monoclinic InSc2Y3N6 (C2/m, #12) by PET-MAD-S 1.6 (machine-learned potential) (remark: without LO-TO splitting) -> highest zone-center phonon frequency 587 cm⁻¹
orthorhombic PbNa2GeTe2Se2 (Fmm2, #42) by PET-MAD-S 1.6 (machine-learned potential) (remark: doubtful: it relaxed to a cell whose proportions differ from the given one's by over 8%) -> highest zone-centre vibration of the computed cell 255.4 cm⁻¹, energy of mixing from Na2PbGeSe4 and Na2PbGeTe4 in the Cm structure -1.193 meV/atom
rock-salt TiC (Fm-3m), +1.5% uniaxial strain along [001] by HSE06 -> calculated band gap 0.00 eV
monoclinic ZnNiNa2O4 (P2/m, #10) by SOGGA -> volume 10.1 Å³ per atom
orthorhombic AgMn3Ca2Ge4 (C222, #21) by r2SCAN -> density of states within about 0.4 eV of the Fermi level 0.433 states/eV per atom, spin polarisation near the Fermi level -25.82 %, largest spin moment on one atom 4.061 μB, energy of mixing from CaAg2Ge2 and CaMn2Ge2 in the I4/mmm structure 1.674 meV/atom
rhombohedral ZnSiN2 (R-3m, #166) by PBEsol -> calculated band gap 2.23 eV
orthorhombic CuIrHf (Cmcm, #63) by PBEsol -> volume 15.8 Å³ per atom
orthorhombic Tl3FBr2 (Immm, #71) by PBEsol -> hole mass (harmonic mean over directions) 0.465 m_e
hexagonal AlS (P6_3/mmc, #194), cell parameters taken from GaS by r2SCAN+D3(BJ) -> lowest optical phonon at the zone centre (negative if imaginary) 29.51 cm⁻¹
Pt2Cd3 (P-3m1) by r2SCAN -> volume 19.8 Å³ per atom
orthorhombic LuHfB4 (Pmmm, #47) by PET-OMAD-S (machine-learned potential) (remark: without LO-TO splitting) -> highest zone-center phonon frequency 786 cm⁻¹
tetragonal PdNi2V (P4/mmm, #123) by LDA -> density of states within about 0.4 eV of the Fermi level 1.157 states/eV per atom, spin polarisation near the Fermi level 56.17 %, largest spin moment on one atom 0.967 μB
tetragonal PtBa3O4 (I4/mmm, #139) by BEEF-vdW -> volume 18.9 Å³ per atom
cubic GaCa3O (Pm-3m, #221), +1.6% (001) biaxial strain by TM (remark: doubtful: the k-mesh, or the interpolation on it, may be too coarse) -> energy relative to the unstrained cell 1.684 meV/atom, mean in-plane stress, positive in tension 1.207 GPa
tetragonal PtIr3Si4 (P4/mmm, #123) by HSE06 -> calculated band gap 0.00 eV
MgAuIn (F-43m) by LAK -> volume 23.5 Å³ per atom
rhombohedral CaSr3N2Cl2 (R-3m, #166) by r2SCAN -> density 3.806 g/cm³, mean distance to the nearest neighbour 2.694 Å, lattice constant a 7.880 Å, lattice constant c 19.56 Å, mean distance from the Cl site to its 6 nearest neighbours 3.018 Å
orthorhombic Sn2HfGeO8 (Cmmm, #65) by PET-OMAD-S (machine-learned potential) -> lowest optical phonon at the zone centre (negative if imaginary) 71.41 cm⁻¹, mean lattice thermal conductivity at 300 K 13.70 W/(m K), mean lattice thermal conductivity at 300 K with a single isotope of each element 13.95 W/(m K)
cubic SnSi7 (P-43m, #215) by PBEsol -> mean lattice thermal conductivity at 300 K 39.09 W/(m K), mean lattice thermal conductivity at 300 K with a single isotope of each element 43.06 W/(m K)
tetragonal Ga2MoVZr2 (P-4m2, #115) by PET-OMat-S (machine-learned potential) -> volume 17.6 Å³ per atom
Heusler SnFe2Ti by HSE06 -> lowest optical phonon at the zone centre (negative if imaginary) 241.5 cm⁻¹
trigonal ScHf3P4 (P3m1, #156) by PBEsol+SOC -> density of states within about 0.2 eV of the Fermi level 0.327 states/eV per atom
tetragonal InScY2N4 (P4mm, #99), +1% (001) biaxial strain by HSE06 -> calculated band gap 1.48 eV
orthorhombic Ta2O5 (Cmmm, #65), +2.4% (100) biaxial strain by PBEsol -> volume 14.2 Å³ per atom [experiment: unstrained Ta2O5 (Pmmm): volume 12.73 Å³/atom (diffraction)]